rhombohedral ordered Ge$_{1.5}$Sn$_{0.5}$O$_3$ [R$\bar{3}$] by AM05 (remark: doubtful: it includes the strain energy of another functional's geometry) → formation energy -1.20 eV/atom
hexagonal AgCN [P6mm] by SevenNet-l3i5+D3(BJ) (machine-learned potential) → formation energy 0.50 eV/atom [measured: AgCN (R3m): formation enthalpy = 146 kJ/mol (298 K, tabulated standard enthalpy)]
orthorhombic VZn$_3$ [Cmcm] by SevenNet-0 (machine-learned potential) → formation energy -0.01 eV/atom
cubic Rb$_2$TaMnF$_6$ [Fm$\bar{3}$m] by SCAN+rVV10 → formation energy -2.62 eV/atom
tetragonal ordered MgSn$_{0.5}$Ge$_{0.5}$P$_2$ [I$\bar{4}$] by rMS-RPBEl → formation energy -0.33 eV/atom
hexagonal GaGe$_5$ [P$\bar{6}$m2] by GGA-PBEsol → formation energy 0.23 eV/atom
monoclinic ordered Mg$_{0.25}$Zn$_{0.75}$Se [Pm] by r²SCAN → formation energy -0.99 eV/atom
Ca2Ni3P4 [P-4m2] by DFT-LDA → formation energy -0.96 eV/atom
tetragonal SrMoS$_4$ [I4$_1$/a] by r²SCAN → formation energy -1.15 eV/atom
monoclinic Nb$_2$S$_5$ [C2/c] by MACE-MPA-0 (machine-learned potential) → formation energy -0.68 eV/atom
orthorhombic Sc$_4$P$_3$S [Cmmm] by MACE-MPA-0 (machine-learned potential) → formation energy -1.65 eV/atom
monoclinic ordered In$_{0.5}$Ga$_{0.5}$Sb$_{0.25}$As$_{0.75}$ [C2] by HSE → formation energy -0.35 eV/atom